Simulation summary

compound; symmetry; system; method; remark; result; experiment
Cd2OTe; P3m1; -; r²SCAN; -; "N(E) within ~0.2 eV of EF 0.230 states/eV per atom; mean Fermi velocity ⟨vF⟩ 3.556 10⁵ m/s"; -
ordered AlP0.5As0.5; R3m, no. 160; -; r2SCAN+D3(BJ); -; harmonic mean of the directional hole effective masses 0.309 m₀; -
MnCoGeO4; C2/m; -; PBE+U; -; E_form -1.88 eV per atom; -
wurtzite BeS; -; at 20 GPa; PBE; -; mean atomic volume 12.4 Å3/atom; -
Ca4PVS8; C2/m, no. 12; -; PBE; -; E_form -1.20 eV per atom; -
VNbN2; P3m1, no. 156; -; MS2; -; "N(E) within ~0.2 eV of EF 0.435 states/eV per atom; mean Fermi velocity ⟨vF⟩ 2.901 10⁵ m/s"; -
Cu2CaBaO4; Amm2, no. 38; at 8 GPa; PBE; -; "lattice parameter along the a axis 3.932 Å; b 3.532 Å; lattice constant c 16.16 Å; ρ 5.452 g/cc; mean NN distance 2.039 Å; shortest Ca nearest-neighbour distance 2.399 Å"; -
HfTaS2Te2; -; sheet, +1% biaxial strain in its plane; r²SCAN; -; "N(E) within ~0.2 eV of EF 0.468 states/eV per atom; total energy per atom referenced to zero strain 1.779 meV atom⁻¹; mean normal membrane stress (tension positive) 0.848 N/m"; -
Zr2HfO6; P-3m1; at 7.5 GPa; MACE-MPA-0 (machine-learned potential); -; mean atomic volume 10.9 Å3/atom; -
rock salt HfN; -; -; PBE; -; "N(E) within ~0.2 eV of EF 0.300 states/eV per atom; mean Fermi velocity ⟨vF⟩ 11.07 10⁵ m/s; GH 153.0 GPa; E_VRH 386.7 GPa; single-crystal elastic constant C11 598.9 GPa; single-crystal elastic constant C12 109.9 GPa"; shear modulus = 141 GPa (isotropic average), Young's modulus = 498 GPa (rock salt, orientation average from single-crystal elastic constants), C11 = 679 GPa (rock salt), C12 = 119 GPa (295 K, neutron scattering)
MoHfN2; P-6m2, no. 187; -; optB88-vdW; -; mean atomic volume 10.9 Å3/atom; -
TaNbTi2Si4; Pmmm, no. 47; +1.6% biaxial strain in the (010) plane; PBE; -; "N(E) within ~0.2 eV of EF 0.553 states/eV per atom; total energy per atom referenced to zero strain 7.978 meV atom⁻¹; average in-plane stress (tensile positive) 5.126 GPa"; -
OsK2Cl4Br2; Imm2, no. 44; at 2 GPa; PBE; -; mean atomic volume 26.3 Å3/atom; -
orthorhombic PtSi; Pnma; -4.5% biaxial strain in the (001) plane; MS2; -; N(E) within ~0.2 eV of EF 0.270 states/eV per atom; -
GaGe2InTe5; P3m1, no. 156; -; LAK; -; N(E) within ~0.2 eV of EF 0.290 states/eV per atom; -
MnSb2FeO6; R3, no. 146; -; PW91; doubtful: it includes the strain energy of another functional's geometry; E_form -1.33 eV per atom; -
AlNaCs2F6; Fm-3m, no. 225; on the lattice of Cs2NaFeF6; HSE06; -; calculated energy gap 9.50 eV; -
Si-III; -; -; SCC-DFTB (tight binding); -; "GH 55.54 GPa; E_VRH 140.7 GPa; single-crystal elastic constant C11 190.6 GPa; single-crystal elastic constant C12 55.58 GPa; single-crystal elastic constant C44 48.73 GPa; ν_VRH 0.267"; "Si (Fd-3m): shear modulus = 65 GPa (single crystal, approximate), Young's modulus = 163 GPa; Si (diamond, Fd-3m): Poisson's ratio = 0.22 (single crystal)"
ordered In0.75Ga0.25N; Pm, no. 6; -; PBEsol; -; mean atomic volume 14.4 Å3/atom; -
AlYO3; R3m, no. 160; -; MACE-MPA-0 (machine-learned potential); -; lowest q = 0 optical phonon frequency ν_opt (minus sign if imaginary) 36.75 cm-1; -
Zr2N2O; C2/m; -; PBE; -; E_form -2.06 eV per atom; -
NaSbN2; R-3m, no. 166; -; PBEsol; -; mean atomic volume 12.6 Å3/atom; -
L12 Ni3Al; -; -; r²SCAN; -; calculated energy gap 0.00 eV; band gap = 0 eV (Cu3Au type, a metal, no gap)
LiF; -; -; PBEsol; -; mean atomic volume 8.1 Å3/atom; volume = 8.17 Å³/atom (diffraction)
PtS2; P-3m1; -; GFN1-xTB (tight binding); without LO-TO splitting; top zone-centre optical mode 256 cm-1; PtS2 (P-3m1): highest zone-centre phonon = 343 cm⁻¹ (film, Raman)
ordered CdTe0.5Se0.5; P-4m2, no. 115; -1.2% biaxial strain in the (110) plane; PBEsol; -; "harmonic mean of the directional hole effective masses 0.121 m₀; total energy per atom referenced to zero strain 1.394 meV atom⁻¹; average in-plane stress (tensile positive) -0.519 GPa"; -
AlBNAs; P-6m2, no. 187; on the lattice of AlBNP; PBE+D3(BJ); -; "mean NN distance 1.825 Å; mean bond length between the As site and its 3 nearest neighbours 1.825 Å"; -
ordered In0.25Ga0.75P; P3m1, no. 156; -; PET-MAD-S 1.6 (machine-learned potential); -; mean atomic volume 21.6 Å3/atom; -
Mo2WNbS8; Cm, no. 8; -; LDA; doubtful; N(E) within ~0.4 eV of EF 0.241 states/eV per atom; -
CoPtSi2; Pmc21, no. 26; -2.4% uniaxial strain along [100]; PET-OMat-S (machine-learned potential); -; "total energy per atom referenced to zero strain 1.818 meV atom⁻¹; applied uniaxial stress (σ > 0 for tension) -1.774 GPa"; -
RuIrO4; Cmmm; -2.25% biaxial strain in the (100) plane, other dimensions held; PBEsol; -; "N(E) within ~0.2 eV of EF 0.448 states/eV per atom; total energy per atom referenced to zero strain 28.87 meV atom⁻¹; average in-plane stress (tensile positive) -20.32 GPa"; -
Sn2Ag3Li3; Pmm2, no. 25; -3% biaxial strain in the (001) plane; PBE; -; "N(E) within ~0.2 eV of EF 0.288 states/eV per atom; total energy per atom referenced to zero strain 9.997 meV atom⁻¹; average in-plane stress (tensile positive) -2.911 GPa"; -